Compound	Space group	System	Theory	Remark	Result	observed
Sc2NbB6	P6/mmm	-	r2SCAN	-	a-axis length 5.398 angstrom; unit-cell parameter c 3.440 angstrom; volumetric mass density 4.738 g/cm3; mean nearest-neighbour distance 2.020 angstrom; smallest first-neighbour distance of boron 1.786 angstrom; first-shell B bond distance (max.) 1.827 angstrom	-
Cu$_{2}$SiSeS$_{2}$	#9	-	PBEsol	-	volumetric mass density 4.585 g/cm3; mean nearest-neighbour distance 2.199 angstrom; a-axis length 6.399 angstrom; cell length b 11.20 angstrom; unit-cell parameter c 6.350 angstrom; conventional unit cell angle β 108.3 deg	-
VLiTe$_{2}$	#156	-	SevenNet-l3i5 (machine-learned potential)	-	energy relative to the ordered P63/mmc structure 45.93 meV per atom	-
ordered PbS$_{0.2}$Te$_{0.8}$	#44	-	B3LYP	-	computed band gap E$_{g}$ 1.55 eV	-
TaTe2	Fmm2	-	r2SCAN+D3(BJ)	-	volumetric mass density 8.768 g/cm3; mean nearest-neighbour distance 2.790 angstrom; a-axis length 3.695 angstrom; cell length b 14.07 angstrom; unit-cell parameter c 6.356 angstrom; mean distance d$_{avg}$ of the 3 nearest atoms from the Te site 2.792 angstrom	TaTe2 (monoclinic, C2/m): density = 9.4 g/cm³ (298 K)
MoK$_{3}$Se$_{4}$	#217	-	r2SCAN	-	formation energy from the elements -1.05 eV/atom	-
CuAg$_{2}$PS$_{4}$	#40	-	MACE-MPA-0 (machine-learned potential)	-	bulk modulus B$_{0}$ 55 GPa	-
Cu$_{2}$CoSnS$_{4}$ (copper cobalt tin sulfide)	#42	-	MS2	-	mean atomic volume 19.3 A^3/atom	Cu2CoSnS4 (I-42m): volume = 19.63 Å³/atom (diffraction)
CoRuO$_{3}$	#148	-	r2SCAN	doubtful	net spin moment 0.20 μB per atom	-
C$_{11}$H$_{15}$AgCl$_{2}$N$_{2}$O$_{2}$	#1	-	HSE06+D3(BJ)	-	computed band gap E$_{g}$ 1.67 eV	-
AlSc$_{2}$Si$_{2}$	#71	-	MACE-MPA-0 (machine-learned potential)	without LO-TO splitting	highest-frequency Γ mode without LO–TO splitting 409 cm⁻¹	-
Pb4HgSe5	I4/mmm	-	PBEsol	-	mean atomic volume 27.4 A^3/atom	-
AlNaSe$_{2}$	#122	uniaxially strained by -1.6% along [110]	r2SCAN	-	m$_{e}$* 0.24 m₀	-
WN (tungsten mononitride)	#62	-	r2SCAN	-	bulk modulus B$_{0}$ 372 GPa	WN (P-6m2): bulk modulus = 383 GPa
ordered Sc$_{4}$Pt$_{2}$CuZn$_{0.5}$Cd$_{0.5}$	#10	ε$_{biax}$ = -2.4% in the (001) plane	HISS	-	DOS within ~0.4 eV of E$_{F}$ 0.419 states/eV per atom	-
CuF$_{2}$ (copper(II) fluoride)	#64	using the AuF$_{2}$ cell parameters	HSE06+D3(BJ)	-	computed band gap E$_{g}$ 3.15 eV	-
AlCu$_{6}$Ti$_{5}$	#71	-	r2SCAN+rVV10	-	net spin moment 0.37 μB per atom	-
RuRh4Ni	Amm2	-	PBEsol	-	volumetric mass density 12.12 g/cm3; mean nearest-neighbour distance 2.609 angstrom; a-axis length 4.264 angstrom; cell length b 2.674 angstrom; unit-cell parameter c 13.74 angstrom; mean distance d$_{avg}$ of the 12 nearest atoms from the Rh site 2.646 angstrom	-
K2SrPbI6	Fm-3m	-	r2SCAN	-	m$_{e}$* 0.36 m₀	-
PbCs$_{2}$F$_{2}$Cl$_{4}$	#139	-	PET-MAD-S 1.6 (machine-learned potential)	without LO-TO splitting	highest-frequency Γ mode without LO–TO splitting 449 cm⁻¹	-
Rh$_{6}$Ti$_{7}$	#166	-	PBEsol	-	formation energy from the elements -0.60 eV/atom	-
Ni$_{7}$PtCoFe$_{3}$	#47	ε$_{biax}$ = +0.5% in the (001) plane	PBEsol	-	mean atomic volume 11.1 A^3/atom	-
MgGeSbAs	#5	C2 ordering, 67% unlike pairs	MACE-MPA-0 (machine-learned potential)	-	energy relative to the ordered I212121 structure 0.000 meV per atom	-
Ga$_{2}$AuRh$_{4}$Fe	#123	using the FeRh$_{4}$CuGa$_{2}$ cell parameters	PBEsol+DMFT	-	maximum dynamically screened moment of a d shell in the paramagnetic state 2.934 Bohr magnetons; instantaneous d-shell moment (maximum over sites) 3.074 Bohr magnetons	-